formula & space group & case & functional & remark & result & experimental value \\
\hline
InScN2 & R3m & - & DFT-PBEsol & - & θD^el 402.4 K & - \\
Cd2SSe & P-6m2 & - & DFT-r2SCAN & - & formation energy -0.63 eV atom⁻¹ & - \\
TiTaN & P3m1 & - & PET-OMat-S (machine-learned potential) & - & formation energy -1.16 eV atom⁻¹ & - \\
beta-cristobalite SiO2 & I-42d & - & mBJ & - & theoretical electronic band gap 9.03 eV & SiO2 (P3221): optical gap = 8.5 eV (the onset of absorption, not the exciton's peak, at 80 K, by optical absorption, on a single crystal) \\
Zr2Si & I4/mcm & - & LDA+SOC & doubtful: it includes the strain energy of another functional's geometry & formation energy -0.84 eV atom⁻¹ & formation enthalpy = -209.2 kJ/mol, or -0.7227 eV/atom \\
Sc2GaN3 & I4/mmm & - & PBE0 & - & theoretical electronic band gap 2.26 eV & - \\
rock-salt HfN & Fm-3m & - & DFT-r2SCAN & - & average volume per atom 11.6 Å3/atom & volume = 11.53 Å³/atom (diffraction) \\
SnSi3 & P3m1 & biaxially strained by -2.4% in the (0001) plane, cell otherwise fixed & GFN1-xTB (tight binding) & - & strain energy Es 15.82 meV atom⁻¹; average of the two in-plane principal stresses (tension taken as positive) -4.561 GPa & - \\